First-principles data

formula  space group  system  method  volume [A^3/atom]  lab value
nickel  Fm3̄m  -  DFT (PBEsol)  10.4  volume 10.94 Å³/atom (diffraction)
ordered Sn₀.₃Ge₀.₄Si₀.₃  Cm  ε_biax = +1.6% in the (100) plane  GFN1-xTB (tight binding)  26.3  -
CoCu₂Al₃  P4/mmm  -  PET-OMat-S (machine-learned potential)  12.7  -
aluminium  P6/mmm  -  EAM (force field)  17.4  Al (Fm-3m): volume 16.41 Å³/atom (diffraction)
Sn₃MoS₈  P6̄m2  -  r2SCAN+D3(BJ)-ATM+SOC  21.6  -
B5N2As3  Imm2  -  GFN1-xTB (tight binding)  10.0  -
titanium(IV) oxide  P4₂/nmc  -  CHGNet 0.3.0+D3(BJ) (machine-learned potential)  10.0  TiO2 (P42/mnm): volume 10.39 Å³/atom (diffraction)
ordered Si₀.₅Sn₀.₅  Cm  -  DFT (PBEsol)  26.6  -
Au₆CSi₂  P6̄2m  at 4 gigapascals  PET-OMat-S (machine-learned potential)  16.4  -
δ′-niobium(III) nitride  -  ε_biax = +1% in the (0001) plane  DFT (PBEsol)  10.6  unstrained NbN (P63/mmc): volume 10.55 Å³/atom (diffraction)
Zr₃Pb₃C₄Ge₂  P3m1  -  rev-vdW-DF2  20.5  -
Sr₂HfZrO₆  I4/m  ε_biax = -1% in the (001) plane  CHGNet 0.3.0 (machine-learned potential)  13.9  -
Sn₂GeSiN₄  Pmc2₁  -  PET-OMAD-S (machine-learned potential)  13.2  -
rock-salt GeSe  Fm-3m  at 3 GPa  MACE-MPA-0 (machine-learned potential)  21.7  GeSe (Pnma) at ambient pressure: volume 22.91 Å³/atom (diffraction)
Ga₂AlSbAs₂  I4̄m2  -  DFT (PBEsol)  24.6  -
In3GaSe4  Cmmm  -1.5% uniaxial strain along [001]  MACE-MPA-0 (machine-learned potential)  25.3  -
Si8C7Ge  Pm  -  PET-OMat-S (machine-learned potential)  11.5  -
TaW2MoN4  P-3m1  -  DFT (PBEsol)  10.1  -
Ge2Sc2S2Te3  Cm  -  PET-OMat-S (machine-learned potential)  26.5  -
ReSTe  P6₃mc  -  r2SCAN+D3(BJ)-ATM+SOC  21.0  ReSTe (F-43m): volume 21.19 Å³/atom (diffraction)
pyrite-type palladium disulfide  -  -  DFT (PBE)  17.6  PdS2 (Pbca): volume 18.99 Å³/atom (diffraction)
orthorhombic tritantalum pentanitride  -  ε_biax = -1% in the (001) plane  PET-MAD-S 1.6+D3(BJ) (machine-learned potential)  12.5  unstrained Ta3N5 (Cmcm): volume 12.82 Å³/atom (diffraction)
ordered Sc₀.₆In₀.₄N  I4/mmm  -  DFT (PBE)  12.2  -
ZnSiPSb  I2₁2₁2₁  -  SevenNet-l3i5 (machine-learned potential)  23.2  -
Cs₄SeS₄  P4̄3m  -  PET-MAD-S 1.6 (machine-learned potential)  37.8  -
Ti2VMoN4  Cm  +2.4% biaxial strain in the (010) plane  PET-MAD-S 1.6 (machine-learned potential)  9.7  -
BaFeF₄  Cmc2₁  ferromagnetic (001) sheets with alternating magnetization  WC  14.9  BaFeF4 (Cmc21): volume 15.33 Å³/atom (diffraction)
ordered In₀.₂₅Ga₀.₇₅Te  P3m1  -  PET-OMAD-S+D3(BJ) (machine-learned potential)  29.0  -
Cd₅SSe₂Te₂  R3m  -  Stillinger-Weber (force field)  29.5  -
TaNbV₂O₁₀  Pm  -  PW91  13.3  -
2H-carborundum  -  initially wurtzite  PET-MAD-S 1.6 (machine-learned potential)  10.4  volume 10.34 Å³/atom (diffraction)
Mn₂CoNiP₂  R3m  at 6 gigapascals  DFT (PBEsol)  12.2  -